First-principles data

| compound | symmetry | functional | remark | result | experiment |
|---|---|---|---|---|---|
| LiIrPtGa4 | P4/mmm | r2SCAN | - | density 10.40 g cm⁻³; formation energy with respect to competing phases 10 meV atom⁻¹; E_coh 4.26 eV per atom | - |
| Cs2AgAuCl6 | I4/mmm | PBE | - | calculated minimum vertical gap between the valence and conduction bands 0.83 eV | - |
| lithium calcium uranium fluoride LiCaUF8 | No. 82 | r2SCAN | - | density 4.87 g cm⁻³; formation energy with respect to competing phases 49 meV atom⁻¹; E_coh 5.25 eV per atom | - |
| FeSbO4 (iron antimonate) | No. 14 | a test of r2SCAN+U's magnetic order (no splitting calculated) | - | HSE06-calculated average altermagnetic (AM) splitting of opposite-spin bands 0.000 eV | - |
| PbNbS3 | Pma2 | r2SCAN | - | density 5.59 g cm⁻³; formation energy with respect to competing phases 43 meV atom⁻¹; E_coh 4.59 eV per atom; Fermi-level density of states 0.41 per eV per atom | - |
| Ba2OICl | C2/m | r2SCAN+rVV10 | - | calculated Eg 3.58 eV | - |
| thallium indium sulfide TlIn5S8 | No. 12 | r2SCAN | - | magnetization M 0.00 μB/atom | - |
| ThTi2O6 | C2/c | PBE | - | V/N 12.4 Å³ per atom | volume 12.07 Å³/atom (diffraction) |
| ErPaO4 | P4/mmm | r2SCAN | 4f moments left out | magnetization M 0.00 μB/atom | - |
| zinc tin bromide ZnSnBr4 | No. 114 | r2SCAN+rVV10 | - | magnetization M 0.00 μB/atom | - |
| cesium palladium fluoride Cs2Pd3F12 | No. 115 | r2SCAN | - | maximum local magnetic moment 1.33 μ_B; Js 0.01 T; magnitude of the spin polarization at the Fermi level 76 %; energy advantage of parallel spin alignment over the best alternative arrangement -13.6 meV per magnetic atom | - |
| cesium nickel tin chloride Cs2NiSnCl6 | No. 225 | r2SCAN+rVV10 | - | maximum local magnetic moment 1.52 μ_B; Js 0.00 T; energy advantage of parallel spin alignment over the best alternative arrangement -53.8 meV per magnetic atom | - |
| CrVP2S6 | No. 5 | HSE06 | - | calculated Eg 2.17 eV | - |
| LuBi2O4I | No. 123 | HSE06 | - | calculated minimum vertical gap between the valence and conduction bands 2.89 eV | - |
| cesium sodium manganese arsenide CsNaMn2As2 | No. 129 | r2SCAN+rVV10 | - | formation energy from the elements -0.66 eV per atom | - |
| BaAgSn intermetallic | No. 194 | r2SCAN | - | density 6.12 g cm⁻³; E_coh 3.25 eV per atom; Fermi-level density of states 1.01 per eV per atom | - |
| Al2VF9 | P-3m1 | r2SCAN+U | - | V/N 12.6 Å³ per atom | - |
| EuYBrF4 | No. 129 | r2SCAN | - | density 5.06 g cm⁻³; formation energy with respect to competing phases 54 meV atom⁻¹; E_coh 5.51 eV per atom | - |
| palladium platinum selenide PdPtSe2 | No. 53 | r2SCAN+rVV10 | - | magnetization M 0.00 μB/atom | - |
| K2UO4 | I4/mmm | r2SCAN+rVV10 | - | formation energy from the elements -2.87 eV per atom | formation enthalpy -1921 kJ/mol (298.15 K, National Bureau of Standards evaluation of thermochemical measurements) |
| SbSe7I | No. 2 | r2SCAN+D4 | - | formation energy from the elements -0.06 eV per atom | - |
| barium nickel manganese oxide BaNiMn2O6 | No. 63 | PBE | - | maximum local magnetic moment 2.41 μ_B; Js 0.00 T; energy advantage of parallel spin alignment over the best alternative arrangement -59 meV per magnetic atom | - |
| LuFe2CP | No. 63 | r2SCAN | - | maximum local magnetic moment 1.21 μ_B; Js 0.00 T; magnitude of the spin polarization at the Fermi level 0.0 %; energy advantage of parallel spin alignment over the best alternative arrangement -11.8 meV per magnetic atom | - |
| lithium aluminum vanadium fluoride LiAlVF6 | No. 149 | r2SCAN+U | - | magnetization M 0.00 μB/atom | - |
| cesium thorium oxide Cs2Th2O5 | No. 12 | r2SCAN+rVV10 | - | magnetization M 0.00 μB/atom | - |
| stannite-type copper zinc germanium selenide | - | HSE06 | - | calculated minimum vertical gap between the valence and conduction bands 0.81 eV | Cu2ZnGeSe4 (I-4): band gap 1.38 eV (powder, diffuse reflectance) |
| PaSiO4 | I41/amd | r2SCAN | - | shear modulus of elasticity 65 GPa; Young's modulus (Y) 175 GPa | - |
| WSe3 (tungsten triselenide) | No. 40 | HSE06 | - | calculated minimum vertical gap between the valence and conduction bands 1.26 eV | - |
| Zr3Zn intermetallic | No. 221 | LDA | - | density 7.37 g cm⁻³; Fermi-level density of states 0.75 per eV per atom | - |
| lead gold sulfide PbAu2S2 | No. 92 | r2SCAN+rVV10 | - | density 9.27 g cm⁻³; formation energy with respect to competing phases 11 meV atom⁻¹; E_coh 3.67 eV per atom | - |
| barium platinum silicide BaPtSi3 | No. 107 | r2SCAN | - | density 7.01 g cm⁻³; E_coh 4.99 eV per atom; Fermi-level density of states 0.33 per eV per atom | - |
| Cu8B24S13 | No. 1 | r2SCANh | - | calculated Eg 1.79 eV | - |